Simulation summary

tetragonal GaZn2Ca3 in P4/mmm, biaxially strained by +1% in the (100) plane, cell otherwise fixed by DFT (PBEsol) => density of states within about 0.2 eV of the Fermi energy 0.534 states/eV per atom, strain energy Es 1.254 meV per atom, ⟨σ∥⟩ (tension positive) 0.872 GPa
tetragonal NiRu2Y3 in P4/mmm, biaxial ε∥ = -1%, (110) plane by optB88-vdW (remark: doubtful) => density of states within about 0.2 eV of the Fermi energy 0.427 states/eV per atom
tetragonal InBaSr2 in P4mm by r²SCAN+SOC => density of states within about 0.2 eV of the Fermi energy 0.749 states/eV per atom, ⟨vF⟩ 3.347 10⁵ m/s
tetragonal MgBaSi in P4/nmm by LAK => density of states within about 0.2 eV of the Fermi energy 0.076 states/eV per atom
orthorhombic Au5Mn in Cmmm, in the MnPd5 lattice by HSE03 => density of states within about 0.2 eV of the Fermi energy 0.278 states/eV per atom, spin polarisation of the electronic states near the Fermi level -11.74 %, maximum spin magnetic moment on a single atom 4.435 μ_B
hexagonal InTi4N2S in P-6m2 by LDA (VWN) => density of states within about 0.2 eV of the Fermi energy 0.527 states/eV per atom
hexagonal HfScN2 in P63/mmc by r2SCAN meta-GGA => density of states within about 0.2 eV of the Fermi energy 0.278 states/eV per atom
tetragonal Ru2LaSiAs in I4mm, pressurized to 4 GPa by r2SCAN meta-GGA => density of states within about 0.2 eV of the Fermi energy 0.414 states/eV per atom
cubic InAg2Sr in F-43m by vdW-DF3-opt2 => density of states within about 0.2 eV of the Fermi energy 0.628 states/eV per atom
tetragonal ZrHfSi in P4/nmm by HSE06 hybrid DFT => density of states within about 0.2 eV of the Fermi energy 0.509 states/eV per atom, isotropic shear modulus μ (Hill approximation) 63.51 GPa, Young's modulus E in the Hill approximation 163.4 GPa, c11 163.1 GPa, c12 107.2 GPa, c13 81.23 GPa
rhombohedral ordered In0.75Ga0.25P0.25Sb0.75 in R3m, pressurized to 1.5 GPa by r2SCAN meta-GGA => density of states within about 0.2 eV of the Fermi energy 0.028 states/eV per atom
monoclinic BaAs3 in C2/m, biaxial ε∥ = +1.6%, (001) plane by vdW-DF3-opt2 => density of states within about 0.2 eV of the Fermi energy 0.112 states/eV per atom, strain energy Es 3.016 meV per atom, ⟨σ∥⟩ (tension positive) 1.174 GPa
tetragonal LaCaS2 in P4/mmm by HSE12s => density of states within about 0.2 eV of the Fermi energy 0.272 states/eV per atom, ⟨vF⟩ 8.693 10⁵ m/s
rhombohedral InAu2Ba in R-3m by r2SCAN meta-GGA => density of states within about 0.2 eV of the Fermi energy 0.502 states/eV per atom, ⟨vF⟩ 6.789 10⁵ m/s, direction-averaged Drude plasma frequency 5.361 eV, free-carrier plasma energy in the ab plane 6.324 eV, direction-averaged ρλ 15.17 10⁻¹⁶ Ω m², basal-plane ρλ 11.34 10⁻¹⁶ Ω m²
tetragonal Mo3Nb2Ta in P4/mmm, in the TaW2Mo3 lattice by DFT (PBEsol) => density of states within about 0.2 eV of the Fermi energy 0.548 states/eV per atom, direction-averaged Drude plasma frequency 8.288 eV, free-carrier plasma energy in the ab plane 8.513 eV, free-carrier plasma energy in the c direction 7.818 eV, direction-averaged ρλ 6.447 10⁻¹⁶ Ω m², basal-plane ρλ 6.171 10⁻¹⁶ Ω m²
Ba2SiGe in Amm2 by DFT-LDA => density of states within about 0.2 eV of the Fermi energy 0.342 states/eV per atom
cubic PbCoFeMo in F-43m by PBEsol+SOC => density of states within about 0.2 eV of the Fermi energy 0.913 states/eV per atom, maximum spin magnetic moment on a single atom 1.434 μ_B, largest single-atom μ_orb (magnitude) 0.062 μ_B
full-Heusler AlCo2Mn, biaxial ε∥ = -0.8%, (001) plane by HSE12s => density of states within about 0.2 eV of the Fermi energy 0.248 states/eV per atom, spin polarisation of the electronic states near the Fermi level -4.75 %, maximum spin magnetic moment on a single atom 4.255 μ_B
trigonal BaSrZn2SiAl in P3m1 by r2SCAN meta-GGA (remark: doubtful: the average over energy may be far from the value at the Fermi level itself, and can even change the other way) => density of states within about 0.2 eV of the Fermi energy 0.519 states/eV per atom
hexagonal Cu3Ni2Sr in P6/mmm, in the SrNi2Zn3 lattice by LAK (remark: doubtful: the cells may be in different spin or electronic states, so their differences needn't come from the stated change) => density of states within about 0.2 eV of the Fermi energy 0.720 states/eV per atom
Nb3Ni2 in I4/mmm by r²SCAN+SOC => density of states within about 0.2 eV of the Fermi energy 0.875 states/eV per atom
PbSi7 in R3 by r2SCAN meta-GGA => density of states within about 0.2 eV of the Fermi energy 0.119 states/eV per atom, isotropic shear modulus μ (Hill approximation) 58.07 GPa, Young's modulus E in the Hill approximation 138.9 GPa, c11 150.4 GPa, c12 32.76 GPa, c13 44.23 GPa
tetragonal Al2Ru3W in P4/mmm, biaxial ε∥ = -2%, (100) plane by DFT (PBEsol) => density of states within about 0.2 eV of the Fermi energy 0.500 states/eV per atom, ⟨σ∥⟩ (tension positive) -7.324 GPa
cubic Mo2Nb in Fd-3m by mBEEF => density of states within about 0.2 eV of the Fermi energy 1.185 states/eV per atom
orthorhombic HfNb2C3 in Immm by DFT (PBEsol) => density of states within about 0.2 eV of the Fermi energy 0.307 states/eV per atom, isotropic shear modulus μ (Hill approximation) 213.3 GPa, Young's modulus E in the Hill approximation 516.4 GPa, direction-averaged Drude plasma frequency 6.089 eV, direction-averaged ρλ 9.848 10⁻¹⁶ Ω m², VRH Poisson's ratio 0.210
YPd2Al in P63/mmc, at 6 GPa by optB86b-vdW => density of states within about 0.2 eV of the Fermi energy 0.542 states/eV per atom
monoclinic TaNb2 in C2/m, uniaxial strain ε = +0.5% along [100] by HSE06 hybrid DFT => density of states within about 0.2 eV of the Fermi energy 1.200 states/eV per atom, ⟨vF⟩ 5.404 10⁵ m/s
orthorhombic CoB (cobalt monoboride) in Cmcm by r²SCAN+rVV10 => density of states within about 0.2 eV of the Fermi energy 0.320 states/eV per atom, ⟨vF⟩ 3.339 10⁵ m/s
B33 TiNi, biaxial ε∥ = -0.5%, (001) plane by WC => density of states within about 0.2 eV of the Fermi energy 0.686 states/eV per atom, ⟨vF⟩ 2.130 10⁵ m/s
delta′-dititanium nitride by AM05 => density of states within about 0.2 eV of the Fermi energy 0.414 states/eV per atom
TiGeSi in C2/m by DFT-LDA => density of states within about 0.2 eV of the Fermi energy 0.540 states/eV per atom
delafossite CoPdO2 in R-3m, +1.5% [0001] uniaxial strain, lateral dimensions fixed by DFT (PBEsol) => density of states within about 0.2 eV of the Fermi energy 0.187 states/eV per atom, ⟨vF⟩ 4.653 10⁵ m/s, direction-averaged Drude plasma frequency 3.430 eV, free-carrier plasma energy in the ab plane 4.189 eV, direction-averaged ρλ 22.70 10⁻¹⁶ Ω m², basal-plane ρλ 15.25 10⁻¹⁶ Ω m²; vs expt.: unstrained CoPdO2 (R-3m): plasma energy 4.09 eV (single crystal, in the basal plane, Drude fit to the optical conductivity), plasma energy 4.13 eV (in the basal plane, Drude-Lorentz fit to infrared conductivity)